DFT results

a learned potential, quasi-harmonic to first order, on a structure that the potential relaxed and DFT didn't predicts that Al2LaGe2 (#164) has an axial thermal expansivity (1/c)(dc/dT) at 300 K from an ML potential of 8.8 ppm/K.
a learned potential, quasi-harmonic to first order, on a structure that the potential relaxed and DFT didn't predicts that Ba2MgWO6 (barium magnesium tungstate) (#225) has an axial thermal expansivity (1/c)(dc/dT) at 300 K from an ML potential of 9.9 ppm/K. As measured, Ba2MgWO6 (Fm-3m) has a linear thermal expansion coefficient of 11.9 10⁻⁶/K (298 to 1473 K, high-temperature X-ray diffraction).
a learned potential, quasi-harmonic to first order, on a structure that the potential relaxed and DFT didn't predicts that Y2GeS (#141) has an axial thermal expansivity (1/c)(dc/dT) at 300 K from an ML potential of 10.4 ppm/K.
a learned potential, quasi-harmonic to first order, on a structure that the potential relaxed and DFT didn't gives double perovskite ReBa2LiO6 (#225) an axial thermal expansivity (1/c)(dc/dT) at 300 K from an ML potential of 16.9 ppm/K.
a learned potential, quasi-harmonic to first order, on a structure that the potential relaxed and DFT didn't predicts that half-Heusler lithium zinc arsenide (#216) has an axial thermal expansivity (1/c)(dc/dT) at 300 K from an ML potential of 15.7 ppm/K.
a learned potential, quasi-harmonic to first order, on a structure that the potential relaxed and DFT didn't predicts that corundum-type Nb2Mg4O9 has an axial thermal expansivity (1/c)(dc/dT) at 300 K from an ML potential of 9.4 ppm/K.
a learned potential, quasi-harmonic to first order, on a structure that the potential relaxed and DFT didn't gives Ti5CN4 (#166) an axial thermal expansivity (1/c)(dc/dT) at 300 K from an ML potential of 6.7 ppm/K. When TiC0.2N0.8 (alloy, Fm-3m) is measured, the linear thermal expansion coefficient is 9.28 10⁻⁶/K (298 to 1273 K, high-temperature powder XRD).
a learned potential, quasi-harmonic to first order, on a structure that the potential relaxed and DFT didn't gives YP (yttrium phosphide) (#225) an axial thermal expansivity (1/c)(dc/dT) at 300 K from an ML potential of 8.4 ppm/K.
a learned potential, quasi-harmonic to first order, on a structure that the potential relaxed and DFT didn't gives MoSc6O12 (#148) an axial thermal expansivity (1/c)(dc/dT) at 300 K from an ML potential of 8.1 ppm/K.
a learned potential, quasi-harmonic to first order, on a structure that the potential relaxed and DFT didn't predicts that ZrAg2TeO6 (#148) has an axial thermal expansivity (1/c)(dc/dT) at 300 K from an ML potential of 6.4 ppm/K.